Computed values

TiTaWAl in No. 99 was studied in DFT-r2SCAN, where its atomic volume equals 16 Å³ per atom. Within rVV10, O in P42/mnm is found to have an atomic volume of 17 Å³ per atom. HfV2C2 in R-3m was studied in DFT-r2SCAN, where its atomic volume equals 12 Å³ per atom. ordered Hg0.6Zn0.4Te in No. 119 (-2.4% uniaxial strain along [001]) was studied in DFT-r2SCAN, where its atomic volume equals 32 Å³ per atom. monoclinic Y2O3 in C2/m (+2.25% uniaxial strain along [100]) was studied in DFT-PBEsol, where its atomic volume equals 14 Å³ per atom. In the lab, unstrained Y2O3 (Ia-3) shows a volume of 14.87 Å³/atom (diffraction). ordered Ba0.25Sr0.75Te in No. 65 was studied in PET-MAD-S 1.6 (machine-learned potential), where its atomic volume equals 39 Å³ per atom. In4C3 in No. 166 was studied in MACE-MPA-0 (machine-learned potential), where its atomic volume equals 17 Å³ per atom. Within HISS, stannite-type Cu2ZnGeTe4 is found to have an atomic volume of 27 Å³ per atom. Within DFT-HSE06, ordered CdAl1.5In0.5O4 in No. 166 is found to have an atomic volume of 11 Å³ per atom. CaBiO2Cl in P21/m was studied in DFT-r2SCAN, where its atomic volume equals 20 Å³ per atom. WRu4Al3 in No. 139 was studied in r²SCAN+D3(BJ), where its atomic volume equals 13 Å³ per atom. Within PET-OMAD-S (machine-learned potential), Li3YAs2 in P-3m1 is found to have an atomic volume of 17 Å³ per atom. ordered KBaAs0.5P0.5 in No. 115 was studied in MACE-MPA-0 (machine-learned potential), where its atomic volume equals 38 Å³ per atom. Sc2PN in P4/mmm (at 1.5 GPa) was studied in DFT-r2SCAN, where its atomic volume equals 15 Å³ per atom. Within DFT-PBEsol, Pd3NiSi2 in No. 115 is found to have an atomic volume of 14 Å³ per atom. Within DFT-r2SCAN, Y2ScGaN4 in Pmmm is found to have an atomic volume of 13 Å³ per atom.